Sc2AlN3 [P-3m1, #164] / GW (G0W0@PBE) / calculated direct gap Eg,dir 2.935 eV
Li2HfMoO6 [C2, #5], (010) in-plane biaxial strain of -2.4% / PBE / distance from Hf to its farthest first-shell neighbor 2.125 Å / lattice strain perpendicular to the (010) planes 0.937 %
wurtzite GaSb [P63mc, #186] / LDA / V/N 28.0 Å³ per atom
wurtzite CdSe, (0001) in-plane biaxial strain of +0.8% / PET-MAD-S 1.6 (machine-learned potential) / E(ε) − E(0) 0.892 meV atom⁻¹ / mean biaxial stress (tension positive) 0.617 GPa
MgCdSn2O6 [R3], -1% biaxial strain in the (0001) plane / SevenNet-l3i5 (machine-learned potential) / V/N 12.5 Å³ per atom
eta-AuSn4 [Ccce, #68], (001) in-plane biaxial strain of +1% / PBEsol+D3(BJ) / DOS within ~0.2 eV of EF 0.467 states/eV per atom
NiWMo2 [Cmm2, #35], under uniaxial strain of +0.8% in the [100] direction / EAM (force field) (remark: doubtful: it relaxed to a cell whose proportions differ from the given one's by over 8%) / E(ε) − E(0) 0.875 meV atom⁻¹ / axial stress under uniaxial loading (tensile positive) 2.336 GPa
PdNi3SiGe3 [Pm, #6] / PBE / DOS within ~0.2 eV of EF 0.333 states/eV per atom
Ag6MnO4 [P63mc, #186], with the lattice vectors of Na6MnO4 / PBEsol / magnetic moment 0.19 μ_B/atom
B4N3Sb [P-6m2] / r²SCAN+D3(BJ) / E_f 1.16 eV/atom
Ta3VSe8, 2D sheet / PBE (remark: doubtful: it includes the strain energy of another functional's geometry) / E_f -0.74 eV/atom
Ca4P2O [I4/mmm] / PET-OMat-S (machine-learned potential) / GH 44.30 GPa / VRH Young's modulus 107.5 GPa / elastic constant C11 134.4 GPa / elastic constant C12 24.90 GPa / elastic constant C13 30.68 GPa / elastic constant C33 120.2 GPa
HfTi2NbN4 [Pmm2, #25], at 4.5 gigapascals / r²SCAN+rVV10 / DOS within ~0.2 eV of EF 0.379 states/eV per atom
TaNbC2 [P-6m2, #187], (0001) in-plane biaxial strain of -0.75% / PBE / DOS within ~0.2 eV of EF 0.838 states/eV per atom / E(ε) − E(0) 2.560 meV atom⁻¹ / mean biaxial stress (tension positive) -4.732 GPa
Ge2Bi2STe4 [Cm, #8] / r2SCAN (remark: doubtful: it includes the strain energy of another functional's geometry) / E_f -0.11 eV/atom
rhombohedral GeSe / PBE / mass density 5.317 g/cm3 / ⟨dNN⟩ 2.671 Å / unit cell dimension a 3.973 Å / cell length c 10.39 Å / mean bond length between the Se site and its 3 nearest neighbours 2.671 Å; vs expt.: c = 10.01 Å (powder XRD); GeSe (orthorhombic, Pnma): density 5.52 g/cm³
Co2PF [R3m, #160] / LDA (remark: doubtful) / V/N 10.9 Å³ per atom
Ca2ZrTiO6 [P4mm, #99] / rigid-ion Morse (force field) (remark: doubtful: it relaxed to a cell whose proportions differ from the given one's by over 8%) / elastic constant C44 79.65 GPa / νH 0.264 / aggregate compressional wave velocity VP 8.801 km/s / transverse wave speed cT in a polycrystalline solid 4.987 km/s / Debye temperature (elastic) 705.1 K
BaCo2CN [Fmmm, #69], (001) in-plane biaxial strain of -1.5% / MACE-MPA-0 (machine-learned potential) / E(ε) − E(0) 7.620 meV atom⁻¹ / mean biaxial stress (tension positive) -4.873 GPa
Au5CoSn2 [Pmm2], at 2.5 GPa / PBEsol / magnetic moment 0.18 μ_B/atom
LiLaZn4Ge4 [P4mm], on the lattice of LiLaAu4Ge4 / PBEsol / ⟨dNN⟩ 2.664 Å / average distance from the Zn site to its first coordination shell 2.594 Å
Ti2NbVN4 [C2/m, #12], (100) in-plane biaxial strain of +0.8% / MACE-MPA-0 (machine-learned potential) / E(ε) − E(0) 1.321 meV atom⁻¹ / mean biaxial stress (tension positive) 2.727 GPa
HfTiO4 [P21, #4] / HSE06 / calculated direct gap Eg,dir 4.071 eV
Ni2In-type Rb2S [P63/mmc, #194] / SevenNet-l3i5+D3(BJ) (machine-learned potential) / E_f -1.08 eV/atom; vs expt.: Rb2S (Fm-3m): formation enthalpy -83.2 kcal/mol (298 K)